trigonal CaMg2SbAs (space group P3m1, trigonal), superlattice, 1/1 stacking by PET-OMAD-S (machine-learned potential) => formation energy per atom -0.82 eV atom⁻¹
SnSi3 (space group P-4m2), -0.8% uniaxial strain along [100] by GFN1-xTB (tight binding) => strain energy 0.374 meV/atom, stress along the uniaxial loading direction (positive for tension) -0.683 GPa
hexagonal Li3As (space group P63/mmc, hexagonal), +3% strain applied along the [0001] axis by PBEsol+D3(BJ) => calculated minimum direct band gap 1.792 eV
NiAs-type IrSn (space group P63/mmc), +0.8% biaxial strain in the (0001) plane by PET-OMat-S (machine-learned potential) => strain energy 1.614 meV/atom, direction-averaged in-plane stress σip (positive for tension) 1.578 GPa
trigonal Sc2C (space group P-3m1, trigonal), keeping the Ta2C lattice by r2SCAN+rVV10 => electronic density of states near the Fermi level (within about 0.2 eV) 0.806 states/eV per atom, Fermi-surface average of vF 2.025 10⁵ m/s
trigonal ScAlGaN3 (space group P3m1, trigonal) by DFT-PBEsol => total (electronic + ionic) dielectric constant 38.2
KLiTe (space group P4/nmm) by DFT-PBEsol => C33 32.33 GPa, C44 10.53 GPa, Voigt-Reuss-Hill Poisson ratio ν_VRH 0.254, polycrystalline P-wave velocity 3.401 km s⁻¹, speed of sound (shear waves, polycrystal) 1.953 km s⁻¹, ΘD (elastic) 210.5 K
cubic WSi2Ru (space group Fm-3m, cubic) by DFT-r2SCAN => average volume per atom 13.2 A^3/atom
tetragonal TaW2 (space group I4/mmm, tetragonal) by MACE-MPA-0 (machine-learned potential) => Hill shear modulus 125.2 GPa, VRH-averaged elastic modulus E 332.9 GPa, C11 530.6 GPa, C12 216.7 GPa, C13 224.6 GPa, C33 544.6 GPa
cubic Cd4Se3S (space group P-43m, cubic) by PET-OMAD-S (machine-learned potential) => speed of sound (shear waves, polycrystal) 1.629 km s⁻¹, ΘD (elastic) 181.8 K
CsCl-type ZrRu, at 6 GPa by DFT-PBE => average volume per atom 16.9 A^3/atom [expt.: ZrRu (Pm-3m) at ambient pressure: volume = 17.16 Å³/atom (diffraction)]
cubic Sc3ZnC (space group Pm-3m, cubic) by PET-OMAD-S (machine-learned potential) => average volume per atom 17.6 A^3/atom